{"compound": "monoclinic HgZn₅Te₆", "space_group": "Cm, #8", "method": "DFT-r2SCAN", "effective mass of electrons [m_e]": 0.09}
{"compound": "cubic BaH₂ (barium dihydride)", "space_group": "Fm3̄m, #225", "method": "PET-OMat-S (machine-learned potential)", "heat of formation [eV/atom]": -0.49, "lab value": "BaH2 (orthorhombic, Pnma): formation enthalpy = -41 kcal/mol"}
{"compound": "tetragonal Fe₅Rh₄Ir", "space_group": "P4/m, #83", "method": "MACE-MPA-0 (machine-learned potential)", "remark": "without LO-TO splitting", "highest phonon wavenumber at q = 0 (without LO–TO splitting) [cm-1]": 240}
{"compound": "Co3Mn", "space_group": "Pm-3m", "system": "+1% biaxial strain in the (001) plane", "method": "MEAM (force field)", "cell volume per atom [A^3/atom]": 11.3}
{"compound": "tetragonal ordered SnZr₀.₅Ti₀.₅O₃", "space_group": "P4mm, #99", "method": "MACE-MPA-0 (machine-learned potential)", "total-energy difference E − E_Amm2 [meV atom⁻¹]": -8.44}
{"compound": "cubic Ca₂NiWO₆", "space_group": "Fm3̄m, #225", "method": "MACE-MPA-0 (machine-learned potential)", "lowest zone-center optical phonon frequency (negative if imaginary) [cm-1]": -227.0}
{"compound": "monoclinic AlB₃P₄", "space_group": "C2/m, #12", "method": "rVV10", "mass per unit volume [g/cm³]": 2.242, "average nearest-neighbor distance [Å]": 1.937, "a-axis length [Å]": 11.44, "b-axis lattice constant [Å]": 6.624, "cell parameter along the c axis [Å]": 7.428, "angle β between the conventional lattice vectors a and c [deg]": 105.2}
{"compound": "orthorhombic ordered In₀.₆₂₅Sc₀.₃₇₅N", "space_group": "Cmm2, #35", "method": "DFT-PBEsol", "a-axis length [Å]": 6.996, "b-axis lattice constant [Å]": 7.000, "cell parameter along the c axis [Å]": 9.803, "mass per unit volume [g/cm³]": 5.680, "average nearest-neighbor distance [Å]": 2.121}
{"compound": "tetragonal Mg₂HgSn₂S₅", "space_group": "I4/mmm, #139", "method": "vdW-DF-cx", "cell volume per atom [A^3/atom]": 21.4}
{"compound": "orthorhombic ZnS₂O₅", "space_group": "Pbcn, #60", "system": "on the lattice of ZnSe2O5", "method": "DFT-HSE06", "calculated min. direct gap [eV]": 4.536}
{"compound": "trigonal GeSc₄Te₇", "space_group": "P3̄m1, #164", "method": "DFT (LDA)", "heat of formation [eV/atom]": -1.02}
{"compound": "YAlO3", "space_group": "R-3c", "system": "+0.5% uniaxial strain along [0001]", "method": "DFT-PBEsol", "E_strained − E_unstrained [meV atom⁻¹]": 0.221, "uniaxial stress (tension positive) [GPa]": 1.670}
{"compound": "monoclinic ordered In₀.₇₅Al₀.₂₅Sb₀.₅As₀.₅", "space_group": "C2, #5", "system": "+0.8% biaxial strain in the (100) plane", "method": "DFT-r2SCAN", "cell volume per atom [A^3/atom]": 30.3}
{"compound": "trigonal YbGeP₂", "space_group": "P3m1, #156", "system": "at 1 GPa", "method": "DFT (LDA)", "DOS near E_F (about ±0.2 eV) [states/eV per atom]": 1.004, "mean carrier speed at the Fermi energy [10⁵ m/s]": 1.452}
{"compound": "tetragonal ordered Ba₀.₅Sr₀.₅ZrO₃", "space_group": "I4̄2m, #121", "method": "PBE+U", "remark": "doubtful", "harmonic average of the effective mass of holes over crystal directions [m_e]": 2.342}
{"compound": "Al5P3Sb2", "space_group": "R3m", "method": "DFT-r2SCAN", "heat of formation [eV/atom]": -0.47}
{"compound": "orthorhombic Sn₂CGe", "space_group": "Pmn2₁, #31", "method": "PET-OMAD-S (machine-learned potential)", "G_VRH [GPa]": 39.32, "Young's modulus (Voigt–Reuss–Hill average) [GPa]": 101.1, "Poisson's ratio (Voigt–Reuss–Hill average)": 0.285, "Vickers hardness (empirical model) [GPa]": 5.938, "polycrystalline longitudinal elastic wave velocity v_l [km/s]": 4.560, "transverse acoustic velocity v_T in polycrystalline form [km/s]": 2.500}
{"compound": "TaSnS₃Se", "system": "2D form, +4% biaxial strain in its plane", "method": "DFT-PBE", "work function φ [eV]": 5.56}
{"compound": "monoclinic TaCrP₈", "space_group": "C2, #5", "method": "PET-OMat-S (machine-learned potential)", "compression modulus [GPa]": 115}
{"compound": "cubic Cu₃Co", "space_group": "Fm3̄m, #225", "method": "SevenNet-l3i5 (machine-learned potential)", "remark": "not the ground state", "lowest zone-center optical phonon frequency (negative if imaginary) [cm-1]": 168.3}
{"compound": "double perovskite Cs2AgInBr6", "space_group": "Fm-3m", "method": "HSEsol", "calculated min. direct gap [eV]": 1.214, "lab value": "optical gap = 2.36 eV (powder, diffuse reflectance)"}
{"compound": "monoclinic CoRuGeSi", "space_group": "P2₁, #4", "method": "DFT (LDA)", "largest local spin magnetic moment μ_spin [Bohr magnetons]": 0.477}
{"compound": "rock-salt LaS", "space_group": "Fm-3m", "method": "MACE-MPA-0 (machine-learned potential)", "polycrystalline longitudinal elastic wave velocity v_l [km/s]": 4.890, "transverse acoustic velocity v_T in polycrystalline form [km/s]": 2.652, "Θ_D (elastic) [K]": 299.8, "lab value": "Debye temperature = 276 K (NaCl type, calorimetric, from specific heat at helium temperatures)"}
{"compound": "rhombohedral ordered Sc₀.₇₅Al₀.₂₅N", "space_group": "R3̄m, #166", "method": "PET-MAD-S 1.6+D3(BJ) (machine-learned potential)", "cell volume per atom [A^3/atom]": 10.4}